DFT results

[r2SCAN+U] spinel manganese chromite: B_0 = 187 GPa; vs lab value: bulk modulus = 199.2 GPa (powder, synchrotron XRD in diamond-anvil cell to 9 GPa)
[r2SCAN meta-GGA] rhombohedral ordered Ga₀.₇₅Al₁.₂₅O₃ (space group #146): B_0 = 247 GPa
[r2SCAN meta-GGA] rhombohedral CuGdO₃ (space group #167): B_0 = 187 GPa
[r2SCAN meta-GGA] triclinic O₁₂Sc₄Sn₃ (space group #2): B_0 = 188 GPa
[r2SCAN+rVV10] CO2 (space group P42/mnm): B_0 = 11 GPa; vs lab value: CO2 (Pa-3): bulk modulus = 8 GPa (from measured speeds of sound)
[r2SCAN meta-GGA] Zr3CuS (space group Cmcm): B_0 = 128 GPa
[r2SCAN+rVV10] 1T-germanium ditelluride (space group #164): B_0 = 27 GPa
[r2SCAN meta-GGA] orthorhombic magnesium tantalate (space group #60): B_0 = 156 GPa; vs lab value: MgTa2O6 (P42/mnm): bulk modulus = 205.8 GPa (powder, high-pressure synchrotron X-ray diffraction)
[r2SCAN+rVV10] orthorhombic AlGe₂Se₆ (space group #21): B_0 = 27 GPa
[r2SCAN meta-GGA] monoclinic Be₄O₅Sr (space group #5): B_0 = 153 GPa
[r2SCAN meta-GGA] monoclinic Ir₂Rh₂SbSi₃ (space group #14): B_0 = 199 GPa
[r2SCAN meta-GGA] tetragonal DyGeLa (space group #139): B_0 = 58 GPa
[r2SCAN meta-GGA] tetragonal CsHf₂Rh₈Sb₂ (space group #123): B_0 = 79 GPa
[r2SCAN meta-GGA] orthorhombic CsN₂₀Si₁₀Ta₄W (space group #38): B_0 = 87 GPa
[r2SCAN meta-GGA] K2LiVO4 (space group C2/m): B_0 = 41 GPa
[r2SCAN meta-GGA] monoclinic C₅Sc₂Ta₃ (space group #12): B_0 = 266 GPa
[r2SCAN meta-GGA] orthorhombic NiPt₃W₂ (space group #47): B_0 = 305 GPa
[r2SCAN meta-GGA] cubic CeCo₂₇Mn₂₆ (space group #221): B_0 = 195 GPa
[r2SCAN meta-GGA] α-cristobalite germania: B_0 = 20 GPa; vs lab value: GeO2 (rutile, P42/mnm): bulk modulus = 258 GPa (K' fixed at 7)
[r2SCAN meta-GGA] Ba5Ta6O18 (space group Pmmm): B_0 = 200 GPa
[r2SCAN meta-GGA] triclinic Ga₂Ge₂MoTi (space group #1): B_0 = 144 GPa
[r2SCAN meta-GGA] rhombohedral C₄Hf₃Nb (space group #166): B_0 = 262 GPa
[r2SCAN meta-GGA] orthorhombic PdSb₇Ti₃ (space group #62): B_0 = 94 GPa
[r2SCAN meta-GGA] trigonal Ni₇Ti₂ (space group #162): B_0 = 213 GPa